DFT results

Q: What does MACE-MPA-0 (machine-learned potential) give for Co4Ni3Ag [P-4m2]?
A: The elastic constant C44 is 110.4 GPa, the Poisson's ratio (Hill average) is 0.293, the longitudinal speed of sound in a polycrystal is 5.664 km/s, the transverse speed of sound in a polycrystal is 3.067 km/s and the elastic Debye temperature is 446.9 K.

Task: estimate the SOGGA11 result for silver aluminate [P6_3/mmc] (shear strain of +6.75% between the [0001] and [11-20] directions).
Answer: mean electron effective mass 0.51 m_e

Task: estimate the rev-vdW-DF2 result for MoSn2S4Se2 [C2/m].
Answer: formation energy -0.44 eV/atom

Task: estimate the r2SCAN+D4 result for C11H13ClN2O [P-1].
Answer: volume 9.5 Å³/atom
When C11H13ClN2O (P-1) is measured, the volume is 9.93 Å³/atom (296 K, diffraction).

Q: What does PET-MAD-S 1.6 (machine-learned potential) give for MgLa3Ru [Pm-3m] (+0.5% biaxial strain in the (001) plane)?
A: The volume is 33.8 Å³/atom.

Task: estimate the SCAN+rVV10 result for L10 VRh (shear strain of +3.38% between the [110] and [001] directions).
Answer: density of states within about 0.2 eV of the Fermi level 1.007 states/eV per atom, mean Fermi velocity 4.551 10⁵ m/s, energy relative to the unstrained cell 5.517 meV/atom and shear stress 4.077 GPa

Task: estimate the LDA result for Pd3InSn2 [P6/mmm] (remark: doubtful: it includes the strain energy of another functional's geometry).
Answer: formation energy -0.51 eV/atom

Q: What does HSE give for InTi4NiSe8 [F-43m] (using the InCr4NiSe8 cell parameters)?
A: The largest spin moment on one atom is 0.525 μB.